With DFT-HSE06, we obtain for Ba4SrN2S2 (C2/m) a ΔH<sub>f</sub> of -1.17 eV/atom.

With WC, we obtain for LaRuNiP<sub>2</sub> (I-4m2) a density of electronic states g(E) within roughly 0.2 eV on either side of the Fermi level of 0.825 states/eV per atom.

With DFT-r2SCAN, we obtain for Fe<sub>2</sub>Si (P-3m1) (+1% (0001) biaxial strain) (remark: doubtful; without LO-TO splitting) a highest phonon wavenumber at q = 0 (without LO–TO splitting) of 369 cm^-1.

With DFT-HSE06, we obtain for NbAu2 (P6/mmm) (at 12 GPa) (remark: without LO-TO splitting) a highest phonon wavenumber at q = 0 (without LO–TO splitting) of 191 cm^-1.

Calculations on Pb₂SnSTeSe (Imm2) with DFT-PBEsol (remark: doubtful: it relaxed to a cell whose proportions differ from the given one's by over 8%) yield a ΔH<sub>f</sub> of -0.43 eV/atom.

Calculations on PtRuNi<sub>2</sub>Si<sub>2</sub> (P4mm) with DFT-r2SCAN yield a wavenumber of the lowest-lying optical phonon at the Brillouin zone centre (negative if imaginary) of 107.1 cm^-1.

With DFT-PBEsol, we obtain for TiTaWPt (P4mm) a C<sub>13</sub> of 169.9 GPa, a C<sub>33</sub> of 354.4 GPa, a C<sub>44</sub> of 68.86 GPa, a free-carrier plasma energy averaged over all directions of 4.536 eV, an intraband plasma frequency ω<sub>p</sub> (E ∥ ab) of 4.681 eV and a c-axis Drude plasma frequency of 4.230 eV.

With DFT-r2SCAN, we obtain for Ti<sub>3</sub>Nb<sub>3</sub>C<sub>4</sub>Si<sub>2</sub> (P3m1) a V/N of 12.6 Å3/atom.

With EAM (force field), we obtain for CuAg (P-6m2) (lattice fixed to that of PdAg) (remark: without LO-TO splitting) a highest phonon wavenumber at q = 0 (without LO–TO splitting) of 166 cm^-1.

With DFT-PBEsol, we obtain for Zr<sub>2</sub>VC<sub>3</sub> (I4/mmm) an incompressibility of 248 GPa.

With AM05, we obtain for AuIn2 (Fm-3m) (-0.8% uniaxial strain along [111]) a theoretical bandgap of 0.00 eV. When unstrained AuIn2 (Fm-3m) is measured, the band gap is 0 eV (a metal, no gap).

With DFT-PBEsol, we obtain for LaAgSeTe (R-3m) a ΔH<sub>f</sub> of -1.16 eV/atom.

With MS-PBEl, we obtain for Cu<sub>2</sub>ZrP<sub>2</sub> (P-3m1) (+4.5% [0001] uniaxial strain) a density of electronic states g(E) within roughly 0.2 eV on either side of the Fermi level of 0.160 states/eV per atom, a strain energy of 15.50 meV per atom and a uniaxial stress σ (positive in tension) of 7.958 GPa.

Calculations on GeSbSe<sub>3</sub> (R-3) (+1% [1-100] uniaxial strain) with BEEF-vdW yield a strain energy of 0.496 meV per atom and a uniaxial stress σ (positive in tension) of 0.485 GPa.

Calculations on Hf2TaSn (Cmcm) with MACE-MPA-0 (machine-learned potential) yield a shear modulus (VRH average) of 44.69 GPa, an E<sub>VRH</sub> of 121.3 GPa, a ν (Hill average) of 0.357, a longitudinal wave velocity of the polycrystalline aggregate of 3.875 km s⁻¹, a shear sound speed (polycrystalline) of 1.828 km s⁻¹ and a θ<sub>D</sub> from the mean sound velocity of 224.2 K.

Calculations on NaBaAgSnS<sub>4</sub> (I-4) with DFT-r2SCAN yield a total (electronic + ionic) dielectric constant of 11.0.

Calculations on Lu4S3O4 (Amm2) with DFT-PBEsol yield a hole conductivity effective mass (directional harmonic mean) of 0.757 m_e, a shear modulus (VRH average) of 50.07 GPa, an E<sub>VRH</sub> of 130.1 GPa, a ν (Hill average) of 0.299 and a longitudinal wave velocity of the polycrystalline aggregate of 4.571 km s⁻¹.

Calculations on In<sub>4</sub>Al<sub>3</sub>P<sub>4</sub>Sb<sub>3</sub> (R3m) with PET-MAD-S 1.6 (machine-learned potential) yield a C<sub>44</sub> of 24.41 GPa, a ν (Hill average) of 0.292, a Vickers hardness H<sub>V</sub> from an empirical formula of 4.226 GPa, a longitudinal wave velocity of the polycrystalline aggregate of 4.603 km s⁻¹, a shear sound speed (polycrystalline) of 2.493 km s⁻¹ and a θ<sub>D</sub> from the mean sound velocity of 275.7 K.

Calculations on In<sub>2</sub>Al<sub>3</sub>N<sub>3</sub>P<sub>2</sub> (R3m) with PET-OMAD-S (machine-learned potential) yield a ΔH<sub>f</sub> of -0.41 eV/atom.

Calculations on Sr2Sc2O5 (P4/mmm) with MACE-MPA-0+D3(BJ) (machine-learned potential) yield a ΔH<sub>f</sub> of -3.37 eV/atom.

With SCAN+rVV10, we obtain for ZrNi<sub>2</sub>P<sub>2</sub> (P-3m1) a ΔH<sub>f</sub> of -0.99 eV/atom.

Calculations on Sn<sub>5</sub>Ge<sub>4</sub>Si<sub>3</sub> (Cm) with N12 yield a V/N of 26.5 Å3/atom.

Calculations on CdHgSeTe (Pm) (+1.6% uniaxial strain along [001], other dimensions held) with N12 (remark: without LO-TO splitting) yield a highest phonon wavenumber at q = 0 (without LO–TO splitting) of 159 cm^-1.

Calculations on ZrCo<sub>2</sub>P<sub>2</sub> (I4/mmm) with DFT-HSE06 yield a density of electronic states g(E) within roughly 0.2 eV on either side of the Fermi level of 0.229 states/eV per atom, a spin polarization near E<sub>F</sub> of -24.17 % and a maximum local spin moment of 0.907 Bohr magnetons.

Calculations on TaNb<sub>2</sub>W<sub>3</sub> (P2/m) with SevenNet-l3i5 (machine-learned potential) yield a maximum zone-centre vibrational frequency of the computational cell of 225.6 cm^-1.

With DFT-HSE06, we obtain for ordered Ge<sub>0.2</sub>Si<sub>0.8</sub> (I-4m2) (under 0.5 GPa) a wavenumber of the lowest-lying optical phonon at the Brillouin zone centre (negative if imaginary) of 89.08 cm^-1.

Calculations on Heusler TiCo<sub>2</sub>Ge (+1% (110) biaxial strain) with PET-OMat-S (machine-learned potential) yield a V/N of 12.6 Å3/atom.

Calculations on Y3AlN (Pm-3m) with DFT-HSE06 yield an incompressibility of 94 GPa.

Calculations on TiO<sub>2</sub> (Pna2<sub>1</sub>) with DFT-PBEsol yield an a of 5.893 Å, a b-axis lattice constant of 8.333 Å, a unit-cell parameter c of 5.892 Å, a calculated density of 1.833 g/cm³, a nearest-neighbor distance averaged over all atoms of 1.804 Å and a distance from oxygen to the closest atom in its first coordination shell of 1.804 Å. As measured, TiO2 (rutile, P42/mnm) has a density of 4.17 g/cm³ (given as specific gravity).

Calculations on HfPtNiZn (F-43m) ((111) biaxial strain, ε<sub>∥</sub> = +2%, ε<sub>⊥</sub> = 0) with HSE12+SOC yield a theoretical bandgap of 0.00 eV.

Calculations on inverse perovskite Ti<sub>3</sub>InN with AM05 (remark: without LO-TO splitting) yield a highest phonon wavenumber at q = 0 (without LO–TO splitting) of 604 cm^-1.

Calculations on Ta3Nb2W (Cmmm) with r2SCAN+SOC yield a theoretical bandgap of 0.00 eV.